Simulation summary

With PBEsol, we obtain for NbO6Pb2Sc in Pmm2 (+1% uniaxial strain along [010]) a computed band gap Eg of 2.33 eV. In the lab, unstrained NbO6Pb2Sc (alloy, Pm-3m) shows a band gap of 3.2 eV (optical absorption edge).

Calculations on Ba4AlSn3 in Pmm2 (+1.2% biaxial strain in the (001) plane) with PBE yield a computed band gap Eg of 0.00 eV.

With PBEsol, we obtain for Sr2ZrTiO6 in I4/m (-1% uniaxial strain along [001]) a computed band gap Eg of 2.70 eV.

Calculations on As2TiW in Imm2 (+1% biaxial strain in the (010) plane) with LDA yield a computed band gap Eg of 0.00 eV.

Calculations on ordered Ge0.75Si0.25O2 in P2/m (+2% biaxial strain in the (100) plane, other dimensions held) with r2SCAN yield a computed band gap Eg of 2.48 eV.

Calculations on Hf3N4O6Zr3 in Cm (+2% uniaxial strain along [010]) with PBE yield a computed band gap Eg of 2.83 eV.

With PBE+D3, we obtain for AgCuS in Cmcm (+2.25% biaxial strain in the (100) plane, other dimensions held) (remark: doubtful: the k-points may have missed a band edge, or a crossing of bands) a computed band gap Eg of 0.16 eV. In the lab, unstrained AgCuS (room-temperature orthorhombic (beta), Cmc21) shows a band gap of 1.25 eV (powder, 300 K, diffuse reflectance).

Calculations on Al2HfO6Sr in P4/mmm (at 1.5 GPa) with r2SCAN yield a computed band gap Eg of 2.51 eV.

Calculations on SSn in Fm-3m (on the lattice of SnSe) with PBEsol+SOC (remark: doubtful: so small a gap may close between the k-points) yield a computed band gap Eg of 0.10 eV. When unstrained SSn (orthorhombic, distorted NaCl) is measured, the band gap is 1.09 eV (300 K, direct).

Calculations on C6NbTa5 in P-6 (on the lattice of Ta5NbN6) with rSCAN yield a computed band gap Eg of 0.00 eV.

Calculations on Hf3ZrSe8 in C2/m (-2.4% biaxial strain in the (100) plane) with PBE+D3(BJ) yield a computed band gap Eg of 0.00 eV.

With PBE, we obtain for Pt2Si3 in P6_3/mmc (-0.75% biaxial strain in the (0001) plane) a computed band gap Eg of 0.00 eV.

With PBE0@PBE, we obtain for ordered Cd0.25Mg0.75O in Cm a computed band gap Eg of 4.21 eV.

With GW (G₀W₀@PBEsol), we obtain for Ga3AlN4 in P3m1 a computed band gap Eg of 3.35 eV. In the lab, Al0.25Ga0.75N (alloy, amorphous) shows an optical gap of 4.1 eV (film, from transmission cutoff near 300 nm, UV-visible transmission).

With PBEsol, we obtain for Al9Pt2 in P2_1/c a computed band gap Eg of 0.00 eV.

Calculations on AgMo in P-6m2 with TPSS yield a computed band gap Eg of 0.00 eV.

With PBE, we obtain for BN in Fmm2 (+2% uniaxial strain along [010], other dimensions held) a computed band gap Eg of 3.57 eV. When unstrained BN (phase not stated) is measured, the band gap is 5.8 eV (298 K).

Calculations on AlAsGa3P3 in R3m with PBEsol yield a computed band gap Eg of 1.36 eV.

Calculations on Pb2TiHfO6 in Amm2 (at 3 GPa) with HSE03 yield a computed band gap Eg of 3.15 eV.

With PBE, we obtain for Hf2NbO8Zr in Pmm2 (+2.4% uniaxial strain along [001], other dimensions held) a computed band gap Eg of 0.00 eV.

With PBE, we obtain for Fe2Co3Ni3 in P-4m2 (-0.8% biaxial strain in the (001) plane) a computed band gap Eg of 0.00 eV.

Calculations on In2GaP3 in P3m1 (+0.75% uniaxial strain along [0001]) with HSE06@PBE yield a computed band gap Eg of 1.30 eV.

With PBE, we obtain for CoOTeZn in R3m (+1% biaxial strain in the (0001) plane, other dimensions held) a computed band gap Eg of 0.00 eV.

Calculations on AlCuO2 in I4mm (at 8 GPa) with HSEsol yield a computed band gap Eg of 0.00 eV.